Simulation summary

Calculations on cobaltous sulfide (CoS) [P4/nmm, tetragonal] with DFT (PBEsol) yield an atomic volume of 15.3 Å^3/atom. Measurements on CoS (P63/mmc) find a volume of 12.66 Å³/atom (diffraction). With r²SCAN+rVV10, we obtain for Tl₂FeGaSe₄ [Cm, monoclinic] a density of 6.49 g/cm^3 and an atomization energy per atom of 3.44 eV/atom. Calculations on lead bismuth oxyiodide (PbBiO₂I) [Cmmm, orthorhombic] with HSE06 hybrid DFT yield a net magnetization of 0.00 Bohr magnetons per atom. With DFT (PBEsol), we obtain for NiSi₃P₃ [Imm2, orthorhombic] a PBEsol orientation-averaged coefficient of linear thermal expansion α at room temperature in the full quasiharmonic approximation of 3.2 10⁻⁶/K and a PBEsol percentage of the other modes' thermal expansion cancelled at room temperature by phonons that stiffen on expansion of 41 %. Calculations on Ta₃WS₈ [P6₃/mmc, hexagonal] with r2SCAN meta-GGA yield a transparency bandwidth above the lowest plasmon energy of 0.97 eV, a hyperbolic bandwidth of 0.57 eV, a chroma C* of 9, a CIELAB lightness of 57, an a* (CIE 1976 L*a*b*) of -1 and a b* (yellowness/blueness) of -9. With r2SCAN meta-GGA, we obtain for Na₄In₂F [Cmmm, orthorhombic] a computed band gap of 0.00 eV. With r2SCAN meta-GGA, we obtain for CaLaNiH₅ [I4mm, tetragonal] a density of 4.57 g/cm^3, an atomization energy per atom of 3.36 eV/atom and an electronic DOS g(EF) of 0.106 per eV per atom. With vdW-DF3-opt2, we obtain for InSnSeBr [Pmn21] a heat of formation of -0.58 eV/atom. With r²SCAN, for the best-conducting or the mean polarisation, we obtain for CaPd₃P [P4/nmm, tetragonal] a lowest plasmon energy ħω_p (highest-conductivity or averaged polarization) of 12.38 eV. Calculations on Na₃VOS₃ [Cmc2₁, orthorhombic] with r²SCAN+rVV10 yield an atomic volume of 20.6 Å^3/atom. Measurements on it find a volume of 21.18 Å³/atom (diffraction). Calculations on MgHgSn [P4mm, tetragonal] with r2SCAN meta-GGA yield an atomic volume of 23.0 Å^3/atom. With r²SCAN+rVV10, we obtain for K3PdF5 [C2/m] an atomic volume of 17.8 Å^3/atom. Calculations on Na2TiNiH6 [P4/mmm] with DFT (PBEsol) yield a heat of formation of -0.16 eV/atom. Calculations on Zn3TeO6 [R3] with r²SCAN+rVV10 yield a maximum eigenvalue of the hole effective-mass tensor of 6.66 m_e, a splitting between the top two valence bands at the VBM of 0.11 eV, a minimum same-k energy spacing from the lowest conduction band to the next near the conduction band minimum of 4.30 eV, a minimum energy spacing between the highest and second-highest valence bands near the band edge of 0.00 eV, a magnitude of the exchange splitting of the conduction band edge of 0.00 eV and a splitting between the spin-up and spin-down valence band maxima of 0.00 eV. Calculations on MgZnGa₆ [Fm3̄m, cubic] with anisotropic Eliashberg theory in PBEsol yield a Tc (aniso. Eliashberg) of 4.7 K. Calculations on Zr₃Ga [P6₃/mmc, hexagonal] with r2SCAN meta-GGA yield an atomic volume of 20.7 Å^3/atom. With HSE06 hybrid DFT, we obtain for Cs₂CaGeF₆ [Fm3̄m, cubic] a computed minimum direct energy gap of 6.31 eV, a density of 4.37 g/cm^3 and an E_hull (compound itself excluded from the hull) of 147 meV/atom. With a relaxation time of 10 fs in r²SCAN with spin-orbit coupling, we obtain for hafnium(IV) sulfide (HfS₂) [R3̄m, rhombohedral] (temperature: 600, doping: 21) an n-type PF_max (600 K, τ = 10 fs) of 42.6 μW/(cm K²) and a maximum p-type power factor at 600 K (τ = 10 fs) of 35.8 μW/(cm K²). Calculations on TaNbN₂Cl₂ [Pmm2, orthorhombic] with r2SCAN meta-GGA yield a heat of formation of -1.37 eV/atom. With HSE06 hybrid DFT, we obtain for Sr₅Hg₇Ti₁₂O₃₆ [Immm, orthorhombic] a computed band gap of 3.07 eV. Calculations on LiCaCl₃ [R3c, rhombohedral] with r²SCAN+rVV10 yield a heat of formation of -2.52 eV/atom. With HSE06+D3, we obtain for Hg₃ZrSe₂Cl₆ [P2₁/c, monoclinic] a net magnetization of 0.00 Bohr magnetons per atom. With HSE06 hybrid DFT, we obtain for MoO3·2H2O [P21] a computed minimum direct energy gap of 3.54 eV. Calculations on PbSn₁₁N₁₆ [P4̄m2, tetragonal] (temperature: 300, bands: hse06, carriers: electrons, doping: 19) with perturbation theory (r²SCAN) yield a high-frequency dielectric constant used as input to AMSET of 8.0. With DFT (PBEsol), we obtain for LiMg₂Au [Fm3̄m, cubic] (wavelength: 633, thickness: 10) a polarization-dependent reflectance difference (633 nm) of 0 points. With r²SCAN+rVV10, we obtain for SeO2 [Pmc21] a density of 3.96 g/cm^3, an E_hull (compound itself excluded from the hull) of 51 meV/atom and an atomization energy per atom of 3.50 eV/atom. When SeO2 (selenolite, tetragonal, P42/mbc) is measured, the density is 4.161 g/cm³ (299 K, X-ray diffraction). With r2SCAN meta-GGA, we obtain for Sr2H2Se [I4/mmm] a computed minimum direct energy gap of 2.78 eV. With r2SCAN meta-GGA, we obtain for strontium chloride hydroxide (Sr(OH)Cl) [P6₃mc, hexagonal] a density of 3.13 g/cm^3, an E_hull (compound itself excluded from the hull) of -49 meV/atom and an atomization energy per atom of 4.42 eV/atom. Calculations on tantalum(IV) carbide (TaC) [P6₃/mmc, hexagonal] with DFT (PBEsol) yield an intrinsic resistivity at 300 K of 18.9 μΩ-cm. In the lab, TaC (Fm-3m) shows a resistivity of 25 μΩ cm (298 K). Calculations on La₂Al [I4/mcm, tetragonal] with r2SCAN meta-GGA yield a density of 5.64 g/cm^3, an atomization energy per atom of 4.08 eV/atom and an electronic DOS g(EF) of 0.99 per eV per atom. Calculations on Cs₄Ni₆Sb₃As₃ [P6̄m2, hexagonal] with r²SCAN+rVV10 yield a largest principal value of ωp of 4.07 eV and a ratio of the highest to the intermediate plasma energy ħω_p of 6.5. With r²SCAN+U, we obtain for CaCrF₆ [R3̄, rhombohedral] a density of 3.00 g/cm^3 and an E_hull (compound itself excluded from the hull) of -20 meV/atom.